First-principles data

With GLLB-SC, we obtain for hexagonal ZnSe a theoretical smallest direct gap of 2.164 eV. Experimentally, it has a band gap of 2.83 eV (wurtzite, 300 K).
Calculations on the (11-20) Cs3HBr2 surface (space group P-6m2) (film 7.3 angstroms in thickness) with PBE+D3 yield an electron affinity of 0.37 eV.
With SevenNet-0 (machine-learned potential), we obtain for the (100) PtCuAl4 surface (space group I422) (film 9.2 angstroms in thickness) a surface energy of 1.04 J/m2.
Calculations on a sheet of Pb2SeS with GGA-PBE yield a hole mass (harmonic mean over directions) of 0.158 m_e.
Calculations on K2AgAs (space group Cmcm) with GGA-PBEsol yield a volume of 29.0 Å³/atom. In the lab, K2AgAs (C2221) shows a volume of 29.86 Å³/atom (diffraction).
With LDA, we obtain for a sheet of SnGeS2Se2 (space group Pm) (2 layers) (remark: doubtful) an ionization energy of 6.33 eV.
With GGA-PBEsol, we obtain for the (001) alpha-cristobalite SiO2 surface (space group P41212) (film 5.3 angstroms in thickness) an electron affinity of 4.63 eV. As measured, SiO2 (amorphous) has an electron affinity of 0.9 eV (300 K, approximate).
With r2SCAN+rVV10, we obtain for a nanosheet of TaMoSe4 (space group Cm) (3 ML) a mean distance to the nearest neighbour of 2.551 Å, a height between the outermost atoms of 16.17 Å and a mean spacing of the layers of 6.412 Å.
Calculations on Fe substituting for Re in Re2C (space group P63/mmc) (1 in 16) with r²SCAN yield a density of states within about 0.4 eV of the Fermi level of 0.287 states/eV per atom.
Calculations on a neutral Sb-on-Te antisite defect (3-fold site) in Sb2SeTe2 (space group R3m) (35-atom supercell, referenced to the pure elements) with SevenNet-0+D3(BJ) (machine-learned potential) yield a defect formation energy of 0.41 eV.
With GGA-PBE, we obtain for the (11-20) HfTaN2 surface (space group P-6m2) (film 9.1 angstroms in thickness) a surface energy of 2.31 J/m2.
Calculations on diamond cubic Si (space group Fd-3m) with GGA-PBE yield a theoretical band gap of 0.61 eV. In the lab, it shows a band gap of 1.1 eV (diamond cubic).